According to r²SCAN+D3, CeSn3 (space group Pm-3m) has a cell volume per atom of 26 Å³ per atom. Experimentally, it has a volume of 26.14 Å³/atom (diffraction).